Computed values

1. BeSc₃C₄ in Immm: r²SCAN total magnetic moment per atom 0.00 μ_B/atom
2. LaTe₂ in P4/nmm: r²SCAN volumetric mass density 6.74 g cm⁻³, decomposition energy ΔEd (compound minus competing phases) 5 meV/atom, cohesive energy of the solid 4.44 eV atom⁻¹, DOS at the Fermi level 0.19 per eV per atom [experimental value: density = 6.82 g/cm³ (Fe2As structure)]
3. Pt₂Li₂B in P4/mbm: r²SCAN volumetric mass density 10.15 g cm⁻³, decomposition energy ΔEd (compound minus competing phases) -78 meV/atom, cohesive energy of the solid 4.77 eV atom⁻¹, DOS at the Fermi level 0.16 per eV per atom
4. PdSr₂SiC₆ in P6̄m2: r²SCAN formation energy -0.34 eV atom⁻¹
5. PdSBr₂ in P1̄: HSE06+D3 theoretical smallest direct gap 2.49 eV, volumetric mass density 5.06 g cm⁻³, decomposition energy ΔEd (compound minus competing phases) 6 meV/atom
6. double perovskite LuBa₂SbO₆, gap: HSE06: the Bethe-Salpeter equation (on r2SCAN's bands) BSE binding energy of the lowest singlet exciton 0.395 eV, E(first bright exciton) − E(S1) 280 meV, total oscillator strength density of the lowest-lying bright exciton 2.98 per nm³, polarization-maximized oscillator strength of the lowest bright excitonic transition 3.0 per nm³, exciton singlet–triplet splitting 191.6 meV
7. NpSbO6 in R-3: GGA-PBEsol formation energy -1.89 eV atom⁻¹
8. Be₄AgLi in F4̄3m: PBEsol with the coupling to phonons Sommerfeld constant γ 2.65 mJ/(mol K²)
9. Mo₂CCl₂ in P3̄m1: vdW-DF-cx volumetric mass density 5.61 g cm⁻³, decomposition energy ΔEd (compound minus competing phases) 183 meV/atom
10. IrK₂Se₆ in R3̄: r2SCAN+rVV10 formation energy -0.65 eV atom⁻¹
11. ordered HgI₁.₅Cl₀.₅ in C2: HSE06+D3 total magnetic moment per atom 0.00 μ_B/atom
12. Cd₂SrSi₂ in I4/mmm: linear response in r2SCAN total EPC strength 0.37
13. 2H-MoSe₂, start: r²SCAN: GW (G0W0 from r2SCAN) theoretical band gap 1.48 eV [experimental value: band gap = 1.1 eV (n-type)]
14. LiCuSn in F-43m: GGA-PBEsol total magnetic moment per atom 0.00 μ_B/atom
15. Na4ZnPBr3 in P63/mmc, gap: HSE06, wavelength: 589, thickness: 500: r2SCAN with independent particles and HSE06's gap difference in optical absorption threshold between polarizations 2.12 eV, α at λ = 589 nm 0.00 per μm, maximum theoretical power conversion efficiency (PCE) of a solar absorber layer 500 nm thick 16.1 %, electronic contribution to the relative permittivity at the independent-particle level 4.15
16. VNa₃O₄ in Pmn2₁: r²SCAN formation energy -2.34 eV atom⁻¹ [experimental value: VNa3O4 (phase not stated): formation enthalpy = -420 kcal/mol, or -2.28 eV/atom (298 K)]
17. PbAgLi₂ in F4̄3m: r2SCAN with spin-orbit coupling average spin splitting at the Fermi level (r2SCAN) 112 meV
18. TaBiBa₂O₆ in R3̄: r2SCAN, with polar phonons by Feynman's polaron effective mass of the large electron polaron 0.794 m₀
19. Y₂CaC₆ in I4/mmm: GGA-PBEsol total magnetic moment per atom 0.00 μ_B/atom
20. Bi₂ZnSr in I4/mmm: r²SCAN width of the photon-energy range with indefinite permittivity 1.09 eV, chroma C* 11, L* 72, redness (a*) -5, color coordinate b* -10, smallest principal plasma frequency ħω_p 0.63 eV
21. NaScS₂O₈ in C2/m: r2SCAN+rVV10 lowest zone-centre optical mode frequency 79 cm⁻¹, max. Gamma-point phonon frequency (incl. LO/TO splitting) 1324 cm⁻¹
22. SnKBr₃ in Cmcm: r2SCAN+rVV10 with independent particles and HSE06's gap, where absorption reaches 1 per μm (remark: by direct transitions alone, 0.21 eV above the indirect gap) photon energy at which the absorption coefficient reaches 1 μm⁻¹ 2.94 eV
23. gamma-MoC in P6̄m2: r²SCAN average volume per atom 10.3 A^3/atom
24. Sr2(PF6)2ClF in C2: HSE06 theoretical band gap 7.82 eV
25. SnSr₃Te₄ in I4/mmm, gap: HSE06, wavelength: 589, thickness: 500: an independent-particle absorption spectrum with spin-orbit coupling (r2SCAN, with HSE06's shift) theoretical absorption onset offset E_onset − Eg including SOC 0.02 eV, refractive index n at 589 nm (with SOC) 2.67, double refraction at a wavelength of 589 nm with spin-orbit effects included 0.161
26. MgCa₂Si₃N₆ in P1: GGA-PBE average volume per atom 12.0 A^3/atom
27. Ga₅Ni₄ in C2/m: r²SCAN average volume per atom 12.8 A^3/atom
28. Li₂GeWO₆ in R3: HSE06 theoretical band gap 4.42 eV
29. ZnBaB₂O₅ in C2: r2SCAN+rVV10 average volume per atom 12.9 A^3/atom
30. Be₃Ni₂Mg in P6/mmm: r²SCAN average volume per atom 10.7 A^3/atom
31. PbO in P4/nmm: HSE06 average volume per atom 22.3 A^3/atom [experimental value: volume = 19.64 Å³/atom (diffraction)]
32. ordered Na₀.₅Li₀.₅RaF₃ in Fm3̄m: r²SCAN ε_inf 2.51